DFT results

PET-OMAD-S (machine-learned potential) predicts that GaAlN2 (space group Cm) has an atomic volume of 10.9 Å³/atom.
PET-OMAD-S (machine-learned potential) predicts that GeSiTi (space group F222, orthorhombic) has an atomic volume of 14.6 Å³/atom.
MACE-MPA-0 (machine-learned potential) gives NaLiV2O6 (space group C2/c) an atomic volume of 14.6 Å³/atom. Experiment gives NaLiV2O6 (C2/c) a volume of 13.27 Å³/atom (diffraction).
r2SCAN+D4 gives CsH₄O₈P₂Rb (space group Pm, monoclinic) an atomic volume of 13.6 Å³/atom.
MACE-MPA-0 (machine-learned potential) predicts that BiSbY₂ (space group P4/mmm, tetragonal) has an atomic volume of 31.0 Å³/atom.
MACE-MPA-0 (machine-learned potential) gives FeSi₂ (iron disilicide) (space group Fm3̄m, cubic) an atomic volume of 13.1 Å³/atom. As measured, FeSi2 (P4/mmm) has a volume of 12.47 Å³/atom (diffraction).
PBEsol predicts that AuBe (space group P2₁3, cubic) has an atomic volume of 12.8 Å³/atom. When it is measured, the volume is 12.71 Å³/atom (diffraction).
PBEsol gives Zr2ScN3 (space group Immm) an atomic volume of 11.6 Å³/atom.
PET-OMat-S+D3(BJ) (machine-learned potential) predicts that AlGa₉In₂N₁₂ (space group P31m, trigonal) has an atomic volume of 12.1 Å³/atom.
PBEsol predicts that NiAs-type vanadium monophosphide has an atomic volume of 12.9 Å³/atom. In experiments on it, the volume is 13.62 Å³/atom (diffraction).
MACE-MPA-0 (machine-learned potential) predicts that CaO₂TeTi (space group P3m1, trigonal) has an atomic volume of 16.6 Å³/atom.
PBE gives MgO (space group Fm-3m) an atomic volume of 9.6 Å³/atom. As measured, it has a volume of 9.34 Å³/atom (diffraction).
SevenNet-l3i5 (machine-learned potential) predicts that ScTaO₄ (scandium orthotantalate) (space group Pc, monoclinic) has an atomic volume of 11.3 Å³/atom.
PBEsol predicts that Al₄TiW (space group Amm2, orthorhombic) has an atomic volume of 15.2 Å³/atom.
r2SCAN+D3(BJ) predicts that CdHgSe2 (space group P-4m2) has an atomic volume of 28.8 Å³/atom.
PET-OMAD-S+D3(BJ) (machine-learned potential) gives Bi₄S₃Sb₄Se₃Te₆ (space group Pm, monoclinic) an atomic volume of 27.4 Å³/atom.
PBEsol gives rocksalt titanium(IV) carbide (space group Fm3̄m, cubic) an atomic volume of 9.9 Å³/atom. Experimentally, TiC (Fm-3m) has a volume of 10.13 Å³/atom (diffraction).
PET-MAD-S 1.6 (machine-learned potential) gives Cd₄Hg₃Se₈Zn (space group Cm, monoclinic) an atomic volume of 28.3 Å³/atom.
PBE+D3 gives CuBi (space group P63/mmc) an atomic volume of 21.5 Å³/atom.
r2SCAN+D3(BJ) gives Hg3Sb2S2Cl8 (space group C2/m) an atomic volume of 26.6 Å³/atom.
PET-OMat-S (machine-learned potential) gives AlBP₂ (space group P4̄m2, tetragonal) an atomic volume of 16.0 Å³/atom.
PBEsol predicts that C₂MoN₄Ta₄W (space group Cm, monoclinic) has an atomic volume of 10.5 Å³/atom.
PBEsol gives SrEuSi2Ge2 (space group Imm2) an atomic volume of 22.2 Å³/atom.
PBE gives AlGa₂NP₂ (space group Imm2, orthorhombic) an atomic volume of 17.1 Å³/atom.